At the HSEsol level, TiPtAl5 [P4/mmm] shows a volume per atom of 16.0 Å³/atom.
According to HSE06 hybrid DFT, BiSb2As5Te6 [Pm] has a volume per atom of 28.9 Å³/atom.
According to PET-OMat-S (machine-learned potential), Co2Cr2V3Ta [I4mm] has a volume per atom of 12.8 Å³/atom.
According to EAM (force field), PtW3 [Pm-3n] has a volume per atom of 16.6 Å³/atom.
According to r2SCAN+rVV10, Mn8Si [I4/mmm] has a volume per atom of 10.5 Å³/atom.
At the DFT-LDA level, GeC7 [Cm] shows a volume per atom of 7.1 Å³/atom.
According to BLYP, Hf3Pt2NiAl3 [P-62m] has a volume per atom of 17.6 Å³/atom.
According to r2SCAN+SOC, Al3PtCa [Fmm2] has a volume per atom of 19.6 Å³/atom.
At the GGA-PBEsol level, Ga2Al3SbP4 [Cm] shows a volume per atom of 21.8 Å³/atom.
According to r2SCAN meta-GGA, CrCsTe2 [R-3m] has a volume per atom of 33.0 Å³/atom.
At the PET-MAD-S 1.6 (machine-learned potential) level, CdMgSeTe [R3m] shows a volume per atom of 30.8 Å³/atom.
According to PET-OMat-S (machine-learned potential), hexagonal tantalum diboride has a volume per atom of 9.2 Å³/atom. When it is measured, the volume is 8.81 Å³/atom (diffraction).
At the HSE06 hybrid DFT level, Bi2Ba5O2 [C2/m] shows a volume per atom of 35.0 Å³/atom.
At the MACE-MPA-0 (machine-learned potential) level, Cu2YMg2Ge2 [R-3m] shows a volume per atom of 18.4 Å³/atom.
At the r2SCAN meta-GGA level, CdZn3Hg2S2Se4 [P1] shows a volume per atom of 24.6 Å³/atom.
According to r2SCAN meta-GGA, lutetium scandium oxide [Pnma] has a volume per atom of 11.9 Å³/atom.
According to PET-OMat-S (machine-learned potential), NiVGe [Pnma] has a volume per atom of 13.1 Å³/atom.
According to r2SCAN meta-GGA, CuScSSe [C2/m] has a volume per atom of 19.6 Å³/atom.
At the GGA-PBEsol level, aluminium antimonide [F-43m] shows a volume per atom of 29.3 Å³/atom. When it is measured, the volume is 28.86 Å³/atom (diffraction).
According to MACE-MPA-0 (machine-learned potential), Ti4Cu3PtAl8 [I4/mmm] (remark: doubtful: it relaxed to a cell whose proportions differ from the given one's by over 8%) has a volume per atom of 14.7 Å³/atom.
At the GGA-PBEsol level, Al4RhEuGe2 [P4/mmm] shows a volume per atom of 18.2 Å³/atom.
At the PBEsol+D3(BJ) level, CdMgRbCsSb2 [Pmm2] shows a volume per atom of 32.1 Å³/atom.
At the PET-OMAD-S (machine-learned potential) level, Cu2AgLa8 [C2/m] shows a volume per atom of 27.9 Å³/atom.
According to r2SCAN meta-GGA, Hg3SeTe2 [Cm] has a volume per atom of 33.5 Å³/atom.